Calculations on CrNi3 (space group I4/mmm) with PET-OMat-S (machine-learned potential) (remark: not the ground state) yield a V/N of 11.0 Å³ per atom.
With PET-OMAD-S (machine-learned potential), we obtain for TiZrHf₂O₈ (space group P4̄2m, tetragonal) a V/N of 10.6 Å³ per atom.
Experimentally, InSb (F-43m) has a volume of 33.85 Å³/atom (diffraction). Calculations on InSb-I with MS2 yield a V/N of 34.6 Å³ per atom.
Calculations on Al₂InN₃ (space group Cmc2₁, orthorhombic) with DFT-PBEsol yield a V/N of 11.9 Å³ per atom.
With DFT-PBEsol, we obtain for GeSi4C (space group P3m1) a V/N of 17.1 Å³ per atom.
With PBE+D3(BJ), we obtain for PtSnS₂Se₂ (space group C2/m, monoclinic) a V/N of 22.4 Å³ per atom.
Calculations on SnSi₃Ge₄ (space group P4̄3m, cubic) with PET-OMat-S (machine-learned potential) yield a V/N of 23.7 Å³ per atom.
With DFT-PBEsol, we obtain for Al₃Mo₃SiGe₂ (space group C2, monoclinic) a V/N of 14.5 Å³ per atom.
Calculations on SiGeO₄ (space group P6₃mc, hexagonal) with r2SCAN+D3(BJ) yield a V/N of 18.6 Å³ per atom.
As measured, Sb2SeTe2 (R-3m) has a volume of 30.32 Å³/atom (302 K, diffraction). Calculations on tetradymite-type Sb₂SeTe₂ (space group R3̄m, rhombohedral) with PBE+D3(BJ) yield a V/N of 29.5 Å³ per atom.
With PET-OMat-S (machine-learned potential), we obtain for Sn₂ZrGeSi₂N₈ (space group Pm, monoclinic) a V/N of 14.1 Å³ per atom.
With DFT-PBEsol, we obtain for Ag₆AsPO₈ (space group P23, cubic) a V/N of 13.7 Å³ per atom.
In the lab, Cs2CdSe2O6 (R-3m) shows a volume of 18.52 Å³/atom (298 K, diffraction). Calculations on Cs2CdSe2O6 (space group R-3m) with SevenNet-l3i5+D3(BJ) (machine-learned potential) yield a V/N of 19.1 Å³ per atom.
Calculations on Ni₂O₃ (space group R3̄c, rhombohedral) with SevenNet-0 (machine-learned potential) yield a V/N of 9.5 Å³ per atom.
Experimentally, Ga2Au (Fm-3m) has a volume of 18.57 Å³/atom (diffraction). With SevenNet-l3i5 (machine-learned potential), we obtain for fluorite-type Ga₂Au a V/N of 20.0 Å³ per atom.
With DFT-PBE, we obtain for Sn₄Te₃Se (space group Pm3̄m, cubic) a V/N of 31.7 Å³ per atom.